First-principles data

Crystal & Space group & System & Method & Remark & Result & experiment \\
\hline
Sn₂Hf₄N₃ & R-3m & - & r2SCAN & - & formation energy -1.22 eV/atom & - \\
Bi₂SrO₄ & C2/m & - & r²SCAN+rVV10, with faces that a learned potential relaxed and DFT didn't & - & 5 nm particle formation energy from slabs optimized with a machine learning potential rather than DFT -1.853 eV/atom & - \\
rock-salt ScN & Fm-3m & - & r2SCAN & - & magnetization M 0.00 μB per atom & - \\
HgNi & Pm-3m & - & r2SCAN & - & mean atomic volume 15.1 Å^3/atom & HgNi (P4/mmm): volume = 13.99 Å³/atom (diffraction) \\
Re₃B₄ & P6₃/mmc & - & r2SCAN & - & formation energy -0.17 eV/atom & - \\
Rb4Sc3Sb3Se8 & P-3m1 & (0001) surface & r²SCAN+rVV10 & may be polar & surface formation energy 0.92 J/m2 & - \\
Ta₂Zn₂NF₁₁ & P4/mmm & - & HSE06 & - & calculated Eg 5.44 eV & - \\
Au₃Sr₂ & R-3m & - & r²SCAN+rVV10 & - & mean specific surface energy of the Wulff polyhedron 0.57 J/m2; fractional area of the dominant set of symmetry-equivalent faces on the Wulff polyhedron 43 %; flatness of the equilibrium crystal shape 2.35; crystal elongation from the Wulff construction 1; ECS sphericity 0.84; ΔEf (5 nm particle) -0.532 eV/atom & - \\
CrTi₂C₃(10-10) & P6₃/mmc & - & r2SCAN & - & surface formation energy 2.47 J/m2 & - \\
La2Sc2SnSiO & C2/m & - & r2SCAN & - & mean atomic volume 23.1 Å^3/atom & - \\
NiBiKTeO₆ & Pc & - & r²SCANh & - & calculated smallest valence-to-conduction band separation at the same k-point 3.73 eV; density 7.05 g/cm3; formation energy ΔEcp relative to the most competing phases 49 meV atom⁻¹ & - \\
Ir₇Ca₄As₆(321) & Im-3m & - & r2SCAN & - & surface formation energy 1.27 J/m2 & - \\
ZrUN₂ & R-3m & - & r2SCAN & - & density 11.11 g/cm3; formation energy ΔEcp relative to the most competing phases -27 meV atom⁻¹; cohesive energy (E_coh) 6.97 eV/atom; D(EF) 0.37 per eV per atom & - \\
In₂Na₂Cs₈OS₇ & P1 & - & r²SCAN+rVV10 & - & magnetization M 0.00 μB per atom & - \\
Ag₄₇SbS₂₄(001) & Amm2 & differently terminated & r2SCAN & - & surface formation energy 0.27 J/m2 & - \\
AlGeSe₄ & I-42m & - & r²SCAN+rVV10 & - & density 4.41 g/cm3; formation energy ΔEcp relative to the most competing phases 90 meV atom⁻¹; cohesive energy (E_coh) 3.58 eV/atom; D(EF) 0.51 per eV per atom & - \\
Zr₂LuAs₃ & Fmmm & - & r2SCAN & - & compression modulus 110 GPa & - \\
Rh3In5GaTe & Fmm2 & - & r2SCAN & - & mean atomic volume 20.3 Å^3/atom & - \\
Ti₇Fe₁₃O₃₀ & P1 & neutral O vacancy, O-rich limit & r²SCAN+U & - & formation enthalpy 3.68 eV & - \\
ZrCr₄N₅ & C2/m & - & r2SCAN & - & G 165 GPa; E 404 GPa & - \\
Al₂BeZn₅Cu₂Se₄S₆ & C2 & As substitutional on Se & the study of a defect (r²SCAN, against HSE06's band edges, with one trapped carrier's self-interaction removed) & - & E_form (mid-gap Fermi level, growth conditions favoring the defect) 0.50 eV & - \\
Bi₆Au₁₁ReSb₁₂Te₆(01-11) & P-3 & - & r2SCAN & - & surface formation energy 0.41 J/m2 & - \\
Hf₅CuBa₂₄O₃₆ & P-1 & - & r²SCAN0 & - & formation energy -2.97 eV/atom & - \\
NiZnBr₄(110) & Cmcm & slab: large & the study of adsorption in HSE06 (starting from r²SCAN+rVV10's structures) & - & ΔE_ads(CO) at the HSE06 level 0.01 eV & - \\
Tl2ZnCl4 & Pnma & - & HSE06 & - & calculated Eg 5.01 eV & - \\
AlMn₂La₂Na₂O₁₀ & I4/mmm & - & r2SCAN & the magnetic order is undecided & maximum local magnetic moment 2.12 Bohr magnetons; magnetization 0.31 T; modulus of the electron spin polarization P(EF) 82 %; E(lowest non-FM order) − E(FM) 1.3 meV per magnetic atom & - \\
ScLiC & F-43m & - & r2SCAN & - & G 70 GPa; E 173 GPa & - \\
MnW₂B₄ & Immm & - & r2SCAN & - & magnetization M 0.00 μB per atom & - \\
MoSnIn₃₀O₃₂ & P4mm & - & r2SCAN & - & magnetization M 0.00 μB per atom & - \\
SbO₂(OH)·H₂O & P2₁ & - & HSE06 & - & calculated Eg 4.32 eV & - \\
Y9Co8Ga7 & Pm & (001) surface & r2SCAN & - & surface formation energy 1.29 J/m2 & - \\
Hf₂Si₂AsTe & Pmna & - & r2SCAN & - & magnetization M 0.00 μB per atom & - \\